crystal  space group  system  functional  result  measured
AgCuCr2Se4  #8  +1% biaxial strain parallel to (001)  DFT-LDA  unit-cell parameter a 13.24 Å; cell length b 3.684 Å; length of lattice vector c 6.288 Å; mass per unit volume 6.496 g/cm³; mean NN distance 2.425 Å; shortest Se–neighbor distance in the first coordination shell 2.361 Å  -
VNbO4  #65  at a pressure of 16 GPa  GGA-PBEsol  unit-cell parameter a 6.449 Å; cell length b 6.528 Å; length of lattice vector c 2.890 Å; mass per unit volume 5.674 g/cm³; mean NN distance 1.919 Å; shortest V–neighbor distance in the first coordination shell 1.904 Å  -
stephanite (Ag5SbS4)  -  -2% biaxial strain parallel to (010)  GGA-PBEsol  unit-cell parameter a 7.535 Å; cell length b 12.44 Å; length of lattice vector c 8.389 Å; mass per unit volume 6.668 g/cm³; mean NN distance 2.481 Å; shortest S–neighbor distance in the first coordination shell 2.467 Å  Ag5SbS4 (Cmc21): a = 7.84, b = 12.47, c = 8.54 Å (diffraction, on the paper's own axes); unstrained Ag5SbS4 (stephanite, Cmc21): density 6.28 g/cm³ (single crystal, X-ray density, X-ray diffraction)
Hg2PBr  #166  -  GGA-PBE  unit-cell parameter a 4.072 Å; length of lattice vector c 20.89 Å; mass per unit volume 8.501 g/cm³; mean NN distance 2.832 Å  -
wurtzite InSb  -  -  DFT-LDA  unit-cell parameter a 4.543 Å; length of lattice vector c 7.479 Å; mass per unit volume 5.877 g/cm³; mean NN distance 2.788 Å; shortest In–neighbor distance in the first coordination shell 2.788 Å; largest In–ligand distance in the first coordination shell 2.796 Å  InSb (F-43m): density 5.789 g/cm³ (single crystal, 293 K); InSb (P63mc): a = 4.571, c = 7.522 Å (nanostructure, X-ray diffraction)
BaPd2P2  #123  at a pressure of 1 GPa  GGA-PBE  unit-cell parameter a 4.284 Å; length of lattice vector c 5.644 Å; mass per unit volume 6.607 g/cm³; mean NN distance 2.633 Å; shortest P–neighbor distance in the first coordination shell 2.407 Å; largest P–ligand distance in the first coordination shell 2.457 Å  BaPd2P2 (CeMg2Si2 type, P4/mmm) at ambient pressure: a = 4.256, c = 5.647 Å (powder)
ordered Zr0.25Ti0.75N  #65  -  r2SCAN meta-GGA  unit-cell parameter a 6.154 Å; cell length b 12.29 Å; length of lattice vector c 4.345 Å; mass per unit volume 5.882 g/cm³; mean NN distance 2.139 Å; shortest Zr–neighbor distance in the first coordination shell 2.164 Å  -
Sc2In3AlN6  #38  -1.5% axial strain in the [010] direction  GGA-PBEsol  unit-cell parameter a 4.547 Å; cell length b 4.484 Å; length of lattice vector c 13.50 Å; mass per unit volume 6.581 g/cm³; mean NN distance 2.170 Å; shortest In–neighbor distance in the first coordination shell 2.242 Å  -
KMoS2  P-1  -1% uniaxial strain along [100]  GGA-PBEsol  unit-cell parameter a 6.688 Å; cell length b 6.880 Å; length of lattice vector c 7.491 Å; mass per unit volume 4.374 g/cm³; mean NN distance 2.540 Å; shortest S–neighbor distance in the first coordination shell 2.359 Å  -
AsAl3B2N6  P3m1  -  rev-vdW-DF2  unit-cell parameter a 2.920 Å; length of lattice vector c 15.46 Å; mass per unit volume 3.804 g/cm³; mean NN distance 1.738 Å; shortest B–neighbor distance in the first coordination shell 1.519 Å; largest B–ligand distance in the first coordination shell 1.737 Å  -
CaPbZr2O6  #38  at a pressure of 4 GPa  GGA-PBEsol  unit-cell parameter a 4.081 Å; cell length b 8.026 Å; length of lattice vector c 8.142 Å; mass per unit volume 6.547 g/cm³; mean NN distance 2.114 Å; shortest Zr–neighbor distance in the first coordination shell 1.999 Å  -
In4PAs2Sb  #6  -  GGA-PBE  unit-cell parameter a 7.650 Å; cell length b 4.413 Å; length of lattice vector c 7.659 Å; mass per unit volume 5.191 g/cm³; mean NN distance 2.662 Å; β angle of the conventional unit cell 109.5 degrees  -
Li2MnFeF7  Imm2  -  PBE+U  unit-cell parameter a 7.672 Å; cell length b 10.85 Å; length of lattice vector c 6.998 Å  -
TiZr2Ta5Si4  #35  -2% axial strain in the [010] direction  r2SCAN meta-GGA  unit-cell parameter a 5.137 Å; cell length b 8.775 Å; length of lattice vector c 8.788 Å; mass per unit volume 10.46 g/cm³; mean NN distance 2.627 Å; shortest Si–neighbor distance in the first coordination shell 2.569 Å  -
IrPtSi2  #11  -2.4% biaxial strain parallel to (001)  GGA-PBE  unit-cell parameter a 5.342 Å; cell length b 3.494 Å; length of lattice vector c 6.224 Å; mass per unit volume 12.68 g/cm³; mean NN distance 2.414 Å; shortest Si–neighbor distance in the first coordination shell 2.400 Å  -
Co2ZrSi2  #139  -1% biaxial strain parallel to (001)  GGA-PBEsol  unit-cell parameter a 3.672 Å; length of lattice vector c 9.675 Å; mass per unit volume 6.752 g/cm³; mean NN distance 2.345 Å; shortest Zr–neighbor distance in the first coordination shell 2.849 Å; largest Zr–ligand distance in the first coordination shell 3.037 Å  -
SiCN2H5BrCl2  Pmm2  at 1 GPa  rev-vdW-DF2  unit-cell parameter a 5.380 Å; cell length b 5.684 Å; length of lattice vector c 5.616 Å; mass per unit volume 2.166 g/cm³; mean NN distance 1.504 Å; shortest C–neighbor distance in the first coordination shell 1.091 Å  -
TaWS2Se2  #187  +1.6% axial strain in the [11-20] direction  PBE+D3(BJ)  unit-cell parameter a 3.285 Å; length of lattice vector c 12.39 Å; mass per unit volume 8.327 g/cm³; mean NN distance 2.497 Å; shortest S–neighbor distance in the first coordination shell 2.430 Å; largest S–ligand distance in the first coordination shell 2.446 Å  -
ordered Zr0.5Ti0.5N  #123  -0.8% biaxial strain parallel to (001)  GGA-PBEsol  unit-cell parameter a 3.095 Å; length of lattice vector c 4.413 Å; mass per unit volume 6.565 g/cm³; mean NN distance 2.188 Å; shortest Zr–neighbor distance in the first coordination shell 2.188 Å; largest Zr–ligand distance in the first coordination shell 2.206 Å  -
RuAsP  #31  -  GGA-PBEsol  unit-cell parameter a 2.913 Å; cell length b 6.030 Å; length of lattice vector c 5.265 Å; mass per unit volume 7.433 g/cm³; mean NN distance 2.335 Å  RuAsP (loellingite, Pnnm): density 7.41 g/cm³ (298 K)
cubic perovskite SrZrO3  -  at a pressure of 1.5 GPa  GGA-PBEsol  unit-cell parameter a 4.121 Å; mass per unit volume 5.381 g/cm³; mean NN distance 2.231 Å; shortest Sr–neighbor distance in the first coordination shell 2.914 Å; largest Sr–ligand distance in the first coordination shell 2.914 Å; volume change -0.887 %  SrZrO3 (cubic perovskite, Pm-3m) at ambient pressure: a = 4.154 Å; SrZrO3 (cubic, Pm-3m) at ambient pressure: density 5.48 g/cm³ (theoretical (X-ray) density)
InBAsSb  #160  -  GGA-PBEsol  unit-cell parameter a 3.314 Å; length of lattice vector c 26.18 Å; mass per unit volume 6.447 g/cm³; mean NN distance 2.291 Å; shortest As–neighbor distance in the first coordination shell 2.024 Å; largest As–ligand distance in the first coordination shell 2.024 Å  -
SnO  #31  -1.2% biaxial strain parallel to (010)  rVV10  unit-cell parameter a 3.369 Å; cell length b 5.923 Å; length of lattice vector c 3.880 Å; mass per unit volume 5.780 g/cm³; mean NN distance 2.171 Å; shortest O–neighbor distance in the first coordination shell 2.171 Å  unstrained SnO (tetragonal, PbO (red) type, P4/nmm): density 6.4 g/cm³ (X-ray)
LiHgB2C2  #164  at a pressure of 4 GPa  PBE+D3(BJ)  unit-cell parameter a 2.740 Å; length of lattice vector c 9.042 Å; mass per unit volume 7.149 g/cm³; mean NN distance 1.894 Å; shortest Hg–neighbor distance in the first coordination shell 2.740 Å; largest Hg–ligand distance in the first coordination shell 2.740 Å  -
α-GeS  -  +3% biaxial strain parallel to (100)  rev-vdW-DF2  unit-cell parameter a 10.42 Å; cell length b 3.796 Å; length of lattice vector c 4.405 Å; mass per unit volume 3.992 g/cm³; mean NN distance 2.455 Å; shortest Ge–neighbor distance in the first coordination shell 2.455 Å  GeS (Pnma): a = 10.44, b = 3.65, c = 4.3 Å (diffraction, on the paper's own axes); unstrained GeS (Pnma): density 4.24 g/cm³ (single crystal, 298 K)
Sn2SiC  #160  at a pressure of 4 GPa  r2SCAN+rVV10  unit-cell parameter a 3.564 Å; length of lattice vector c 20.59 Å; mass per unit volume 6.102 g/cm³; mean NN distance 2.121 Å; shortest Si–neighbor distance in the first coordination shell 1.804 Å; largest Si–ligand distance in the first coordination shell 1.804 Å  -
MoSnS4  Cmmm  at 2 GPa  r2SCAN meta-GGA  unit-cell parameter a 7.969 Å; cell length b 8.069 Å; length of lattice vector c 3.867 Å; mass per unit volume 4.580 g/cm³; mean NN distance 2.409 Å; shortest S–neighbor distance in the first coordination shell 2.363 Å  -
HfSiO4  #65  -1% biaxial strain parallel to (001)  GGA-PBE  unit-cell parameter a 6.308 Å; cell length b 6.497 Å; length of lattice vector c 2.991 Å; mass per unit volume 7.330 g/cm³; mean NN distance 1.853 Å; shortest Hf–neighbor distance in the first coordination shell 2.043 Å  unstrained HfSiO4 (hafnon, I41/amd): density 6.97 g/cm³ (calculated from X-ray cell, synthetic)
AgAu2Sn  #25  +1.2% axial strain in the [010] direction  r2SCAN meta-GGA  unit-cell parameter a 4.871 Å; cell length b 5.964 Å; length of lattice vector c 5.241 Å; mass per unit volume 13.53 g/cm³; mean NN distance 2.932 Å; shortest Ag–neighbor distance in the first coordination shell 2.931 Å  -
KCaWNbO6  #216  at a pressure of 10 GPa  r2SCAN meta-GGA  unit-cell parameter a 7.821 Å; mass per unit volume 6.275 g/cm³; mean NN distance 2.105 Å; shortest W–neighbor distance in the first coordination shell 1.935 Å; largest W–ligand distance in the first coordination shell 1.935 Å; volume change -4.311 %  -
tetragonal K2SnBr6  -  -  GGA-PBE  unit-cell parameter a 7.551 Å; length of lattice vector c 11.21 Å; mass per unit volume 3.514 g/cm³; mean NN distance 2.842 Å; shortest K–neighbor distance in the first coordination shell 3.503 Å; largest K–ligand distance in the first coordination shell 3.778 Å  K2SnBr6 (phase not stated): density 3.783 g/cm³
KScSn2O6  #38  -  GGA-PBEsol  unit-cell parameter a 8.066 Å; cell length b 5.643 Å; length of lattice vector c 5.862 Å; mass per unit volume 5.197 g/cm³; mean NN distance 2.093 Å  -